Computed values

Measurements on BeO (P63mc) find a band gap of 10.6 eV. HSE06 gives BeO [I4/m] a computed smallest valence-to-conduction band gap at the same k-point of 8.360 eV.
HSE06 predicts that ordered In0.25Ga0.5Al0.25Sb [#82] has a computed smallest valence-to-conduction band gap at the same k-point of 0.972 eV and a reciprocal of the direction-averaged inverse hole effective mass of 0.117 m0.
Experiment gives AgAlSe2 (I-42d) a band gap of 2.55 eV. DD-RSH-CAM gives AgAlSe2 [#156] a computed smallest valence-to-conduction band gap at the same k-point of 2.031 eV.
HSE06 predicts that ordered Hg0.25Cd0.75S0.5Te0.5 [#156] has a computed smallest valence-to-conduction band gap at the same k-point of 0.515 eV.